First-principles data

[r²SCAN] chalcopyrite CdGeAs2, sheared by +3.6% between the [001] and [110] axes: frequency of the lowest Γ-point optical mode (negative values denote imaginary frequencies) = 46.39 cm⁻¹
[MS-B86bl] InGa2Al2P5 (indium gallium aluminum phosphide) [I-4m2]: atomic volume = 21.8 Å3/atom
[PBEsol] Ni-Sn compound NiSn [P6/mmm]: atomic volume = 16.8 Å3/atom [experiment: NiSn (P63/mmc): volume 18.18 Å³/atom (diffraction)]
[PBEsol] Cd2SnPbGe2P2As2 [P1], biaxial ε∥ = -0.8%, (100) plane: frequency of the lowest Γ-point optical mode (negative values denote imaginary frequencies) = 29.18 cm⁻¹
[SevenNet-0 (machine-learned potential)] Y-Rh compound Y2Rh [R-3m], fixed La2Rh cell (remark: without LO-TO splitting): highest Γ-point phonon frequency = 147 cm⁻¹
[LDA] VNbC2 [P-6m2]: atomic volume = 11.5 Å3/atom
[HSE06] GaAl2Sb3 (gallium aluminum antimonide) [Imm2]: atomic volume = 29.2 Å3/atom
[rev-vdW-DF2] KNi2Se2 (potassium nickel selenide) [I4/mmm], at p = 4 GPa: atomic volume = 18.3 Å3/atom [experiment: KNi2Se2 (I4/mmm) at ambient pressure: volume 20.49 Å³/atom (diffraction)]
[r²SCAN] V-Al compound V2Al [Cmcm], +3% biaxial strain in (010), no Poisson relaxation: frequency of the lowest Γ-point optical mode (negative values denote imaginary frequencies) = 141.7 cm⁻¹
[v2-sregTM] Sb2S2Se [R3m]: hole effective mass mh* harmonically averaged over directions = 0.815 m_e
[r²SCAN] V-Ir-Rh compound VIrRh [P63/mmc]: mean density of states in a window of roughly ±0.2 eV centred on EF = 0.785 states/eV per atom
[r²SCAN] CoNi2Ga3 [P4/mmm]: atomic volume = 11.8 Å3/atom